Simulation summary

ordered Sn0.25Ge0.625Si0.125 (No. 25)
functional: PBEsol0
calculated max. energy gap near EF: 0.697 eV
calculated electronic gap between occupied and empty levels: 0.697 eV

RbLiTe (No. 129), Ba_Rb, 1 of 16 replaced
functional: HSE06
calculated max. energy gap near EF: 2.827 eV
largest atomic spin magnetic moment: 0.008 μB

BaHfS3 (R-3c)
functional: HSE06
calculated max. energy gap near EF: 1.968 eV
calculated electronic gap between occupied and empty levels: 1.968 eV

cubic perovskite strontium titanium trioxide, Ni_Ti, 7.14% Ni substitution
functional: HSE06
calculated max. energy gap near EF: 2.672 eV
calculated electronic gap between occupied and empty levels: 2.672 eV
measured: undoped SrTiO3 (Pm-3m): band gap 3.2 eV (powder, photoelectrochemical photocurrent spectrum)

ordered In0.5Ga0.5P0.875As0.125 (No. 8)
functional: HSE06
calculated max. energy gap near EF: 1.429 eV
calculated electronic gap between occupied and empty levels: 1.429 eV

Sr2SnO4 (P42/ncm), C substituting for O (site 1 of 3), 1 in 16
functional: r2SCANh
calculated max. energy gap near EF: 1.750 eV
calculated electronic gap between occupied and empty levels: 1.750 eV
net spin magnetic moment per cell: 2 μB
largest atomic spin magnetic moment: 1.242 μB
measured: undoped Sr2SnO4 (Cmce): optical gap 4.6 eV (roughly, at an unstated temperature, by optical absorption)

BaCa2ZnSe4 (No. 63)
functional: PBEsol
calculated max. energy gap near EF: 1.620 eV
calculated electronic gap between occupied and empty levels: 1.620 eV

Mg2FeTaO6 (No. 146), Cl_O (site 1 of 2), 4.17% Cl substitution
functional: HSE06
remark: not the ground state
calculated max. energy gap near EF: 1.501 eV
calculated electronic gap between occupied and empty levels: 0.851 eV
net spin magnetic moment per cell: 19 μB
largest atomic spin magnetic moment: 4.139 μB

MgZrGe2O7 (No. 5), neutral O_i, supercell of 33 atoms
functional: LDA
remark: doubtful
calculated max. energy gap near EF: 2.356 eV

InGa2AlSb4 (P-42m)
functional: HSE06
calculated max. energy gap near EF: 0.770 eV
calculated electronic gap between occupied and empty levels: 0.770 eV

ordered In0.5Ga0.5S0.75Te0.25 (No. 156), neutral Te_S (site 3 of 3), supercell of 32 atoms
functional: DSH
calculated max. energy gap near EF: 1.628 eV
calculated electronic gap between occupied and empty levels: 1.628 eV

scheelite-type BaMoO4 (I41/a)
functional: DD-RSH-CAM
calculated max. energy gap near EF: 7.632 eV
calculated electronic gap between occupied and empty levels: 7.632 eV
measured: optical gap 4.3 eV (scheelite, powder, solid-state synthesis at 900 C, crystallite size 154 nm, UV-Vis absorption)

YHBr2 (No. 160), neutral H_i, supercell of 28 atoms
functional: PBE0
remark: doubtful: a hybrid seldom loses a moment, so this one has probably kept a false state from its start
calculated max. energy gap near EF: 4.922 eV
calculated electronic gap between occupied and empty levels: 0.000 eV
net spin magnetic moment per cell: 0.000 μB
largest atomic spin magnetic moment: 0.000 μB

ordered In0.5Ga0.5As (No. 121), Ge_In (site 1 of 2), 1 of 8 replaced
functional: HSE06
calculated max. energy gap near EF: 0.320 eV
calculated electronic gap between occupied and empty levels: 0.000 eV
measured: In0.5Ga0.5As (alloy): band gap 0.8 eV (polycrystal, 100 K, direct, n = 5e16 to 2.5e18 cm-3, photoconductivity)

Ga4NAs2Sb (No. 82)
functional: HSE06
calculated max. energy gap near EF: 0.406 eV
calculated electronic gap between occupied and empty levels: 0.406 eV

In3Al4As7 (Cm)
functional: HSEsol
calculated max. energy gap near EF: 1.370 eV
calculated electronic gap between occupied and empty levels: 1.370 eV

Sr6SeTe5 (No. 12)
functional: GW (G0W0@r2SCAN)
calculated max. energy gap near EF: 2.987 eV
calculated electronic gap between occupied and empty levels: 2.987 eV

ordered PbZr0.5Ti0.5O3 (No. 160), Ga_Ti, 1 of 4 replaced
functional: r2SCAN
calculated max. energy gap near EF: 3.090 eV
calculated electronic gap between occupied and empty levels: 0.000 eV

Ga2SSeTe (Cm), O substituting for Se, 1 in 6
functional: r2SCAN+D3(BJ)-ATM+SOC
calculated max. energy gap near EF: 1.129 eV
calculated electronic gap between occupied and empty levels: 1.129 eV

Hf2TiO6 (No. 136)
functional: HSE06
calculated max. energy gap near EF: 4.338 eV
calculated electronic gap between occupied and empty levels: 4.338 eV

Ba2YB2O6Cl (P21/m), neutral B vacancy (site 1 of 2), 48-atom cell
functional: GW (G0W0@HSE06)
remark: doubtful
calculated max. energy gap near EF: 3.621 eV

Ti2Sn3S10 (P-3m1)
functional: DD-RSH-CAM+SOC
calculated max. energy gap near EF: 1.324 eV
calculated electronic gap between occupied and empty levels: 1.324 eV

strontium scandate (No. 63), neutral V_Sc, supercell of 42 atoms
functional: DD-r2SCANH
calculated max. energy gap near EF: 1.915 eV
calculated electronic gap between occupied and empty levels: 0.574 eV
net spin magnetic moment per cell: 3 μB
largest atomic spin magnetic moment: 0.863 μB

CaGa4O7 (No. 15), W_Ca, 1 of 4 replaced
functional: r2SCAN
remark: doubtful: the moment doesn't fit the electron count, so bands are partly filled on this k-mesh
calculated max. energy gap near EF: 2.438 eV
calculated electronic gap between occupied and empty levels: 0.000 eV

LaYCu2O2Te2 (No. 99), Sb_Te (site 2 of 2), 1 of 8 replaced
functional: HSE06
calculated max. energy gap near EF: 1.613 eV
calculated electronic gap between occupied and empty levels: 0.000 eV

Mg4CdTe5 (R3m), neutral Te vacancy (site 1 of 5), 30-atom cell
functional: HSE06
calculated max. energy gap near EF: 2.111 eV
calculated electronic gap between occupied and empty levels: 2.111 eV

ordered Mg0.125Cd0.5Zn0.375S (No. 156), In_Zn (site 3 of 3), 11.1% In substitution
functional: r2SCAN
calculated max. energy gap near EF: 1.419 eV
calculated electronic gap between occupied and empty levels: 0.000 eV

CsTaP2O8 (No. 12), Si_P, 1 of 6 replaced
functional: HSE06
calculated max. energy gap near EF: 2.934 eV
calculated electronic gap between occupied and empty levels: 2.269 eV
net spin magnetic moment per cell: 1 μB
largest atomic spin magnetic moment: 0.734 μB

WAlO4 (No. 12), Ir_W, 1 of 6 replaced
functional: HSE06
calculated max. energy gap near EF: 1.614 eV
calculated electronic gap between occupied and empty levels: 1.614 eV
net spin magnetic moment per cell: 1 μB
largest atomic spin magnetic moment: 0.515 μB

Sc2Br2Cl (No. 12), neutral V_Br (3-fold site), supercell of 30 atoms
functional: HSE06+D3(BJ)
calculated max. energy gap near EF: 1.072 eV
calculated electronic gap between occupied and empty levels: 1.072 eV
net spin magnetic moment per cell: 1 μB
largest atomic spin magnetic moment: 0.189 μB

lutetium digermanate (No. 12), neutral V_Lu, supercell of 33 atoms
functional: HSE06
calculated max. energy gap near EF: 3.272 eV
calculated electronic gap between occupied and empty levels: 0.257 eV
net spin magnetic moment per cell: 3 μB
largest atomic spin magnetic moment: 0.585 μB

La4HfZrO10 (Amm2), neutral O vacancy (next to 1 Hf), 48-atom cell
functional: HSE06
calculated max. energy gap near EF: 3.810 eV
calculated electronic gap between occupied and empty levels: 1.399 eV